First-principles data

| crystal | symmetry | functional | remark | result | experiment |
|---|---|---|---|---|---|
| F6PbSr | R-3 | DFT (r2SCAN) | - | formation energy -2.92 eV per atom | - |
| Mg4N7S4Sm5 | P4/mmm | r²SCAN+rVV10 | - | shear modulus 44 GPa; Young's modulus 113 GPa | - |
| Gd2O3 | Fddd | DFT (PBE) | - | magnetic moment 0.00 μB per atom | - |
| 2H-BaNiO3 | P63/mmc | DFT (r2SCAN) | - | magnetic moment 0.00 μB per atom | - |
| GeLi2Mg | F-43m | DFT (PBE) | - | magnetic moment 0.00 μB per atom | - |
| O2Os | C2/m | DFT (r2SCAN) | - | volume 10.5 Å³ per atom | O2Os (P42/mnm): volume 10.75 Å³/atom (diffraction) |
| ClFNa6O8S2 | Fm-3m | DFT (r2SCAN) | - | shear modulus 29.9 GPa; Young's modulus 74 GPa | - |
| AgCuGdI5 | P-1 | DFT (r2SCAN) | the magnetic order is undecided | magnetic moment 0.88 μB per atom | - |